Simulation summary

Formula & Space group & Theory & Calculated band gap E$_{g}$ [eV] & experiment \\
\hline
Ni6GeSiB & P-6 & DFT (r2SCAN) & 0.00 & - \\
orthorhombic Ba$_{5}$Ga$_{2}$H$_{2}$Li$_{2}$P$_{4}$S$_{2}$ & Imm2, No. 44 & DFT (r2SCAN) & 1.11 & - \\
monoclinic F$_{8}$SSi & P2$_{1}$/m, No. 11 & r²SCAN+rVV10 & 6.07 & - \\
monoclinic CdO$_{3}$Si & C2/c, No. 15 & DFT (r2SCAN) & 3.34 & CdO3Si (P21/c): band gap 5.1 eV (powder, 10 K, synchrotron UV-VUV luminescence excitation edge) \\